Calculated properties

Crystal, Symmetry, Case, Theory, Remark, Result, experiment
wurtzite CdTe, P63mc, -, PBEsol, -, calculated E_g (direct) 0.660 eV, "CdTe (P63mc): band gap = 1.47 eV (film, UV-Vis absorption)"
TaTiCN, #123, -, r²SCAN, -, mean atomic volume 10.3 A^3/atom, -
cubic perovskite potassium tantalate, -, (001) in-plane biaxial strain of +0.75%, PBEsol, -, theoretical density 6.920 g/cm³; average distance from each atom to its closest neighbor 2.166 Å; shortest center-to-vertex distance in the Ta coordination polyhedron 1.990 Å; longest Ta–neighbour distance in the first coordination sphere 2.010 Å; strain perpendicular to the (001) plane -0.252 %, "unstrained KTaO3 (cubic perovskite, Pm-3m): density = 7.022 g/cm³ (calculated from crystal structure)"
AlSrGeH, #156, -, LDA, -, ΔE_f -0.62 eV atom⁻¹, -
In4P3Sb, #121, -, GFN1-xTB (tight binding), -, Hill-averaged shear modulus G_H 18.37 GPa; polycrystalline Young's modulus (Hill) 50.22 GPa; elastic stiffness coefficient c11 80.53 GPa; elastic stiffness coefficient c12 54.57 GPa; elastic stiffness coefficient c13 54.62 GPa; elastic stiffness coefficient c33 78.59 GPa, -
AlInNSb, #156, -, PBEsol, -, bulk modulus B_0 71 GPa, -
rhombohedral lanthanum aluminate, -, under 12 GPa pressure, SCAN, -, calculated bandgap 4.41 eV, "LaAlO3 (perovskite, R-3c) at ambient pressure: band gap = 5.6 eV"
tetragonal diplatinum silicide, -, under 5 GPa pressure, LDA, -, mean atomic volume 14.7 A^3/atom, Pt2Si (I4/mmm) at ambient pressure: volume = 15.49 Å³/atom (diffraction)
zinc selenide, -, [001] axis strained uniaxially by -2%, rSCAN, -, effective mass of electrons 0.13 m_e, "unstrained ZnSe (zincblende, F-43m): electron mass = 0.17 m_e (300 K, density-of-states)"
Cd2SeTe, #115, -, LDA, -, mean atomic volume 29.7 A^3/atom, -
lead, #141, -, PET-OMAD-S (machine-learned potential), doubtful: the cell is unstable against strain in DFT, elastic stiffness coefficient c11 -70.22 GPa; elastic stiffness coefficient c12 154.3 GPa; elastic stiffness coefficient c13 20.47 GPa; elastic stiffness coefficient c33 69.49 GPa; elastic stiffness coefficient c44 0.25 GPa, -
β′-CdAg, -, [111] axis strained uniaxially by +2.4%, PBEsol, -, "in-plane ρ_0 × λ (⊥ c) 8.928 10⁻¹⁶ Ω m²; bulk resistivity × MFP, c direction 8.750 10⁻¹⁶ Ω m²; axial stress under uniaxial loading (tensile positive) 2.038 GPa", -
Cd2C, #225, -, PBE, -, density of states within about 0.2 eV of the Fermi energy 0.118 states/eV per atom, -
Zr3RuN4, #139, -, PBE, -, calculated bandgap 0.00 eV, -
B11 AgTi, -, (001) in-plane biaxial strain of -1.5%, PBE+rVV10L, -, mean atomic volume 17.0 A^3/atom, unstrained AgTi (P4/mmm): volume = 17.17 Å³/atom (diffraction)
Bi2Mg2Ba, #164, -, PBEsol, -, mean atomic volume 33.3 A^3/atom, volume = 33.63 Å³/atom (diffraction)